Crystal & Symmetry & Case & Method & Remark & Result & measured \\
\hline
Nb$_2$GaC MAX phase & No. 194 & - & r2SCAN meta-GGA & - & heat of formation -0.64 eV atom⁻¹ & - \\
LaAg$_4$In & No. 216 & - & HSE06 hybrid DFT & - & Voigt-Reuss-Hill Poisson ratio ν$_{VRH}$ 0.301; longitudinal sound velocity v$_l$ (polycrystalline) 3.732 km s⁻¹; transverse elastic wave velocity in the polycrystal 1.990 km s⁻¹; θ$_D$ from the mean sound velocity 238.4 K & - \\
B$_2$PSb & No. 115 & under +1.12% shear between [110] and [001] & HSE06 hybrid DFT & - & theoretical direct band gap 1.293 eV & - \\
cubic Laves phase NbCr$_2$ & - & uniaxial strain ε = +1.2% along [110] & HSE06 hybrid DFT & doubtful: this method may have relaxed the cell to another structure than the given one & wavenumber of the lowest-lying optical phonon at the Brillouin zone centre (negative if imaginary) 188.6 cm^-1 & - \\
rhombohedral BN & - & -1.5% biaxial strain parallel to (0001) & r²SCAN+rVV10 & - & out-of-plane strain normal to (0001) -0.114 % & - \\
RbYSnBr$_6$ & No. 149 & - & r²SCAN+SOC & - & volume 40.1 A^3/atom & - \\
NiPTe & P3m1 & - & rVV10 & - & DOS near E$_F$ (about ±0.2 eV) 0.459 states/eV per atom; mean Fermi speed 6.603 10⁵ m/s & - \\
AlNbO$_4$ & No. 65 & - & DFT (PBEsol) & - & heat of formation -2.83 eV atom⁻¹ & - \\
CdZn$_4$Se$_2$Te$_3$ & No. 160 & +2% [1$\bar{1}$00] uniaxial strain, lateral dimensions fixed & r²SCAN+D4 & - & ΔE vs. the undeformed cell 2.869 meV/atom; uniaxial normal stress (compression negative) 1.668 GPa & - \\
AlB2-type ZrB$_2$ & No. 191 & - & r2SCAN meta-GGA & - & volume 10.3 A^3/atom & volume = 10.18 Å³/atom (diffraction) \\
Ti$_3$C$_2$Ge MAX phase & - & -1.6% biaxial strain parallel to (0001) & DFT (PBEsol) & - & DOS near E$_F$ (about ±0.4 eV) 0.313 states/eV per atom; ΔE vs. the undeformed cell 8.387 meV/atom; mean in-plane stress σ$_∥$ (positive = tensile) -7.047 GPa & - \\
ZrS$_2$ & No. 166 & at 2 gigapascals & r²SCAN+D3(BJ) & - & change in cell volume -5.101 % & - \\
ScAg$_2$Si$_2$ & No. 139 & - & r2SCAN meta-GGA & - & heat of formation -0.26 eV atom⁻¹ & - \\
2H-WS$_2$ & - & uniaxial strain ε = +2% along [11$\bar{2}$0] & r²SCAN+D3(BJ) & - & theoretical direct band gap 1.787 eV & unstrained WS2 (P63/mmc): smallest direct gap = 1.98 eV (300 K, A exciton transition energy, exciton binding not added) \\
BaMg$_2$Cu$_2$ & No. 139 & +1.5% [001] uniaxial strain, lateral dimensions fixed & r2SCAN meta-GGA & - & DOS near E$_F$ (about ±0.2 eV) 0.538 states/eV per atom & - \\
RbKMgH$_4$ & No. 107 & - & PBEsol+D4 & doubtful & hole effective mass (harmonic mean over directions) 1.381 m0 & - \\